DFT results

Calculations on InAlP2 (space group P-4m2) with revPBE yield a hole effective mass (harmonic mean over directions) of 0.247 mₑ.
With WC, we obtain for Li2FeO2 (space group P-3m1) a density of electronic states g(E) within roughly 0.4 eV on either side of the Fermi level of 0.335 states/eV per atom, a spin polarization near the Fermi level of -99.98 % and a max. atomic spin moment m_s of 3.527 Bohr magnetons.
With SevenNet-l3i5 (machine-learned potential), we obtain for monoclinic ZrSiN2O (space group Cc, monoclinic) an E_form of -1.80 eV per atom.
With HSEsol, we obtain for an atomically thin sheet of BiSnSbTe4 a calculated E_g^dir of 1.068 eV.
With r2SCAN+rVV10, we obtain for AgCu3Ni2AlSn (space group Pmm2) (2 + 2 superlattice) a calculated bandgap of 0.00 eV.
Calculations on half-Heusler TiPtGe (space group F-43m) with PET-OMAD-S+D3(BJ) (machine-learned potential) yield an E_form of -0.87 eV per atom.
Calculations on tetragonal GaBIn2P4 (space group P-4m2, tetragonal) (2/2 superlattice) with HSE06@PBE yield a calculated bandgap of 1.12 eV.
With PET-OMat-S (machine-learned potential), we obtain for Ni3S2 (space group R32) an E_form of -0.36 eV per atom. When it is measured, the formation enthalpy is -0.414 eV/atom (298 K).
With DFT (PBEsol), we obtain for orthorhombic InAlAsBi (space group Pmm2, orthorhombic) a ρ of 5.950 g cm⁻³, an avg. NN distance r_NN of 2.609 Å, a cell parameter a of 4.340 Å, a lattice parameter b of 4.407 Å, a lattice constant c of 6.212 Å and an average distance d_avg from Bi to the 4 nearest atoms of 2.775 Å.
With PBE+D3(BJ), we obtain for a sheet of BiSbSe2Te (two layers, turned 180°, Se over Se) a cell parameter a of 4.132 Å, an avg. NN distance r_NN of 2.896 Å, a vertical distance between the top and bottom atoms of 18.04 Å and a spacing d between monolayer centers in the bilayer of 10.79 Å.
Calculations on monoclinic Ni2PtIrGeSi3 (space group Pm, monoclinic) (1/1 superlattice) with DFT (PBEsol) yield a volume of 13.5 Å^3/atom.
Calculations on orthorhombic SrSeS (space group Cmmm, orthorhombic) (1/1 superlattice) with DFT (r2SCAN) yield a mean nearest-neighbour distance of Se of 2.433 Å.
With DFT (LDA), we obtain for a sheet of GeBi2SeTe3 (two layers, turned 180°, Se over Bi) (remark: doubtful) a work function Φ of 4.40 eV.
Calculations on a sheet of Bi2Te3 (two layers, parallel, Te over Te) with r2SCAN+D3(BJ) yield an ionization potential of 5.30 eV.
With MACE-MPA-0 (machine-learned potential), we obtain for rhombohedral Zr3CN (space group R32, rhombohedral) a compression modulus of 186 GPa.
With PBE+D3(BJ), we obtain for an atomically thin sheet of BiSbSeTe2 (bilayer, one layer rotated by 180°, Te directly above Sb) an interlayer binding energy E_b of the two sheets of 0.413 J/m².
Calculations on orthorhombic manganese platinum telluride MnPtTe2 (space group Pmma, orthorhombic) with PET-OMat-S (machine-learned potential) yield an E_form of -0.15 eV per atom.
With DFT (PBEsol), we obtain for hcp ruthenium (space group P6_3/mmc, hexagonal) a volume of 13.3 Å^3/atom. In the lab, it shows a volume of 13.55 Å³/atom (diffraction).
Calculations on ZrNbCN (space group Pmm2) (4 + 4 superlattice) with DFT (PBE) yield an average distance d_avg from C to the 6 nearest atoms of 2.274 Å.
With DFT (PBE), we obtain for PbGePAs (space group Cm) a density of electronic states g(E) within roughly 0.4 eV on either side of the Fermi level of 0.355 states/eV per atom.
Calculations on cubic ordered Hf0.5Zr0.5V2 (space group F-43m, cubic) (1/1 superlattice) with WC yield a calculated bandgap of 0.00 eV.
Calculations on rhombohedral ordered KCl0.5Br0.5 (space group R-3m, rhombohedral) with DFT (LDA) yield a cell parameter a of 4.402 Å, a lattice constant c of 21.62 Å, a ρ of 2.657 g cm⁻³, an avg. NN distance r_NN of 3.090 Å and an average distance d_avg from Br to the 6 nearest atoms of 3.169 Å.
With PBE+D3, we obtain for a sheet of Bi2SeTe2 an ionization potential of 5.35 eV.
Calculations on monoclinic zirconium hafnium palladium silicide ZrHf2PdSi4 (space group Pm, monoclinic) with DFT (PBEsol) yield an average distance d_avg from Hf to the 7 nearest atoms of 2.726 Å.
With DFT (PBE), we obtain for trigonal intermetallic CoCuIn (space group P3m1, trigonal) a ρ of 8.481 g cm⁻³, an avg. NN distance r_NN of 2.588 Å, a cell parameter a of 2.921 Å, a lattice constant c of 6.287 Å and an average distance d_avg from In to the 12 nearest atoms of 2.850 Å.
Calculations on an atomically thin sheet of SnS2 (tin disulfide) (untwisted bilayer, S over a subsurface S site of the other layer) with PBE+D3(BJ) yield a conduction band minimum below the vacuum level of 5.20 eV.
Calculations on an atomically thin sheet of GeSb2Te4 (GST124) with DFT (PBE) (remark: doubtful: it includes the strain energy of another functional's geometry) yield an E_form of -0.10 eV per atom.
Calculations on orthorhombic VTiGe2Si2 (space group F222, orthorhombic) (1/1 superlattice) with DFT (r2SCAN) yield an E_form of -0.34 eV per atom.
With r2SCAN+rVV10, we obtain for a sheet of CoO2 (two layers, turned 180°, O over O) a magnetic moment of 0.33 μB per atom.
With DFT (PBEsol), we obtain for orthorhombic cesium silver oxide CsAgO (space group Cmcm, orthorhombic) an E_form of -0.79 eV per atom.
With DFT (PBE), we obtain for Co2NiPdSi3Ge (space group Pm) (1 + 1 superlattice) a density of electronic states g(E) within roughly 0.4 eV on either side of the Fermi level of 0.392 states/eV per atom.
Calculations on triclinic ordered In0.25Ga0.25Al0.5As0.75Sb0.25 (space group P1, triclinic) (1/1 superlattice) with PET-MAD-S 1.6 (machine-learned potential) yield a volume of 25.7 Å^3/atom.